First-principles data

Within HSE03, tetragonal AISe (-1.5% uniaxial strain along [110]) is found to have a calculated smallest direct gap of 0.809 eV. Measurements on unstrained AgInSe2 (I-42d) find a band gap of 1.18 eV.
LiCl (P63mc) was studied in PBEsol+D3(BJ), where its volume equals 20 Å³ per atom. When LiCl (Fm-3m) is measured, the volume is 17.00 Å³/atom (diffraction).
Within r2SCAN, O6 Ru1 Ta1 V1 (P42nm, tetragonal) (remark: doubtful) is found to have a volume of 11 Å³ per atom.
Within HSE06, Al2 Mg1 Se4 (Fd-3m, cubic) is found to have a calculated band gap of 2.6 eV.
Mg2 Y1 (P6/mmm, hexagonal) was studied in r2SCAN, where its resistivity times mean free path, ρλ (in the basal plane) equals 17.55 10⁻¹⁶ Ω m² and its resistivity times mean free path, ρλ (along c) equals 8.796 10⁻¹⁶ Ω m².
Within PET-OMat-S (machine-learned potential), Ag3 Ni3 O4 (R-3m, rhombohedral) is found to have an elastic constant C11 of 51.71 GPa, an elastic constant C12 of 34.99 GPa, an elastic constant C13 of 19.80 GPa, an elastic constant C33 of 39.94 GPa and an elastic constant C44 of -0.26 GPa.
Within r2SCAN, Ba4 In1 Mg1 (P4/mmm, tetragonal) is found to have a lowest optical phonon at the zone centre (negative if imaginary) of 22.80 cm⁻¹.
Within PBEsol, Cu1 In1 Si1 Te4 (I-4, tetragonal) is found to have a hole mass (harmonic mean over directions) of 0.212 m_e, a shear modulus (Hill average) of 16.63 GPa, a Young's modulus (Hill average) of 42.41 GPa, an elastic constant C11 of 49.96 GPa and an elastic constant C12 of 16.65 GPa.
Ba1 Sr2 Zn1 (I4/mmm, tetragonal) was studied in PBEsol, where its lowest optical phonon at the zone centre (negative if imaginary) equals 49.86 cm⁻¹.
Ge1 In2 S1 (I-42d, tetragonal) was studied in PET-MAD-S 1.6 (machine-learned potential), where its energy of formation equals -0.3 eV per atom.
ordered Zn0.25Cd0.75S0.25Te0.75 (R3m, rhombohedral) was studied in B3LYP, where its calculated band gap equals 1.4 eV.
Within r2SCAN, Cl1 I5 In2 K1 La1 (P1, triclinic) is found to have a lowest optical phonon at the zone centre (negative if imaginary) of 27.47 cm⁻¹.
Ba2 Bi2 O2 Te3 (C2/m, monoclinic) was studied in HLE16, where its hole mass (harmonic mean over directions) equals 0.479 m_e.
Ge4 Mo1 Zr1 (Cmmm, orthorhombic) (on the lattice of WMoGe4) was studied in LDA, where its density of states within about 0.2 eV of the Fermi level equals 0.365 states/eV per atom.
Within HSE06, As1 Au1 Ba2 (R-3m, rhombohedral) (on the lattice of Ba2AuP) is found to have a calculated smallest direct gap of 1.079 eV.
Ag1 Co3 Mo2 (P-6m2, hexagonal) was studied in HSE12 (remark: doubtful), where its volume equals 15 Å³ per atom.
Y4MgZn (P4/mmm) was studied in LDA, where its density of states within about 0.2 eV of the Fermi level equals 1.377 states/eV per atom.
Within LDA, As1 Ga4 N3 (P3m1, trigonal) is found to have a density of states within about 0.2 eV of the Fermi level of 0.110 states/eV per atom.
Fe1 Mo2 (P-3m1, trigonal) (at 2.5 GPa) was studied in PBEsol, where its volume equals 14 Å³ per atom.
H2 La2 Se1 Te1 (P-6m2, hexagonal) was studied in PBEsol, where its hole mass (harmonic mean over directions) equals 0.384 m_e, its shear modulus (Hill average) equals 49.28 GPa, its Young's modulus (Hill average) equals 120.6 GPa, its elastic constant C11 equals 136.2 GPa and its elastic constant C12 equals 44.49 GPa.
Sn6PbSi3 (R3m) (on the lattice of Sn6GeSi3) was studied in HSE06, where its density of states within about 0.2 eV of the Fermi level equals 0.100 states/eV per atom.
YFeO3 (YFO) (R-3c, rhombohedral) was studied in vdW-DF-C09, where its density of states within about 0.2 eV of the Fermi level equals 0.746 states/eV per atom, its spin polarisation near the Fermi level equals -56.18 % and its largest spin moment on one atom equals 2.962 μB.
Cu1 Rh2 W1 (Pmmm, orthorhombic) was studied in PET-MAD-S 1.6 (machine-learned potential), where its volume equals 14 Å³ per atom.
Within LDA, ordered Ga0.4Al0.6N (R3m, rhombohedral) (-1.2% biaxial strain in the (0001) plane) is found to have a calculated smallest direct gap of 3.168 eV. Measurements on Ga0.4Al0.6N (alloy, P63mc) find a band gap of 5.0 eV (film, 10 K, band-edge photoluminescence peak).